Simulation summary

According to PBE, the (110) surface of TaW [Pm-3m] (11.5 Å film) has a theoretical E_g of 0.0 eV.
At the r²SCAN level, the Ti2PtPdSi2(100) surface [Pmn2_1, #31] (slab thickness = 3.8 Å) (remark: doubtful: the gap is so narrow that the bands may be crossed or inverted) shows a theoretical E_g of 0.1 eV.
According to PBE0, MgZnCl4 [P-1, #2] has a theoretical E_g of 6.7 eV.
At the PBEsol level, the AgCuNiSn(100) surface [Pmn2_1, #31] (slab thickness = 4.3 Å) shows a theoretical E_g of 0.0 eV.
According to HSE03, a sheet of GeSb2Te4 [R3m] (1 layer) has a theoretical E_g of 0.6 eV.
At the LDA level, a (001) film of CuAl5 (about 13 Å thick ({111} on the underlying cubic axes)) shows a theoretical E_g of 0.0 eV.
When bulk PbI2 (P-3m1) is measured, the band gap is 2.32 eV (298 K, direct). According to r²SCAN+rVV10, a two-dimensional (2D) nanosheet of 2H-PbI2 (thickness of 3 layers) has a theoretical E_g of 2.7 eV.
Measurements on Bi2Se3 (R-3m) find a band gap of 0.3 eV (298 K). According to PBE+D3, rhombohedral Bi2Se3 [R-3m] (remark: doubtful: the gap is so narrow that the bands may be crossed or inverted) has a theoretical E_g of 0.1 eV.
At the PBE level, the CdPbO2(010) surface [P2_1/m, #11] (slab thickness = 8.0 Å) shows a theoretical E_g of 2.1 eV.
According to PBE, the (100) surface of VReSi4 [C2/m] (15.3 Å film) has a theoretical E_g of 0.0 eV.
In experiments on bulk InSe (P63/mmc), the band gap is 1.28 eV. According to LDA, a two-dimensional (2D) nanosheet of beta-InSe (thickness 1 layer) has a theoretical E_g of 1.5 eV.
Measurements on bulk NiAl (CsCl structure, Pm-3m) find a band gap of 0 eV (metallic, no gap). At the LDA level, the B2 NiAl(110) surface (slab thickness = 12.3 Å) shows a theoretical E_g of 0.0 eV.
At the HSE06@PBE level, AsNbO4 [Pmn2_1, #31] shows a theoretical E_g of 4.1 eV.
Measurements on SrSi2 (P4332) find a band gap of 0.04 eV (polycrystal, electrical transport). At the LDA level, SrSi2 [I4_1/amd, #141] shows a theoretical E_g of 0.0 eV.
At the HSE06@PBE level, La3YAl4O12 [Im-3m] shows a theoretical E_g of 5.1 eV.
Measurements on bulk Ga2O3 (β, C2/m) find an optical gap of 4.7 eV (single crystal, (100) face, UV transmission). According to PBE0@PBE, the β-Ga2O3(100) surface (slab thickness = 18.2 Å) has a theoretical E_g of 4.4 eV.
When BiYO3 (defective fluorite-type cubic, Fm-3m) is measured, the smallest direct gap is 3.6 eV (film, spectroscopic ellipsometry and optical transmission). According to PBE, BiYO3 [P3m1, #156] has a theoretical E_g of 2.4 eV.
According to LDA (VWN), Sr2ZnWO6 [Fm-3m, #225] has a theoretical E_g of 2.8 eV.
As measured, bulk BaCd2P2 (P-3m1) has a band gap of 1.46 eV (powder, photoluminescence). According to PBE0@PBE, the BaCd2P2(10-11) surface [P-3m1, #164] (slab thickness = 6.9 Å) has a theoretical E_g of 2.3 eV.
According to revPBE, the ZrTiCoSi2(100) surface [I-4m2, #119] (slab thickness = 5.6 Å) has a theoretical E_g of 0.0 eV.
According to r²SCAN+rVV10, W2S3Se [Pm, #6] has a theoretical E_g of 1.1 eV.
As measured, HfTiO4 (orthorhombic, Pbcn) has an optical gap of 3.42 eV (film, annealed, indirect allowed transition, XPS Hf:Ti 0.38:0.62, optical absorption). According to rSCAN, the HfTiO4(010) surface [P2_12_12, #18] (slab thickness = 10.1 Å) has a theoretical E_g of 3.2 eV.
Experimentally, SiO2 (amorphous) has a band gap of 8.9 eV (approximate). At the PBE level, beta-tridymite SiO2 [P6_3/mmc, #194] shows a theoretical E_g of 5.4 eV.
Experiment gives Al0.2Ga0.8As (alloy, F-43m) a band gap of 1.7 eV (film, host layers of quantum well solar cell). According to PBE, Ga4AlAs5 [Cm, #8] has a theoretical E_g of 0.4 eV.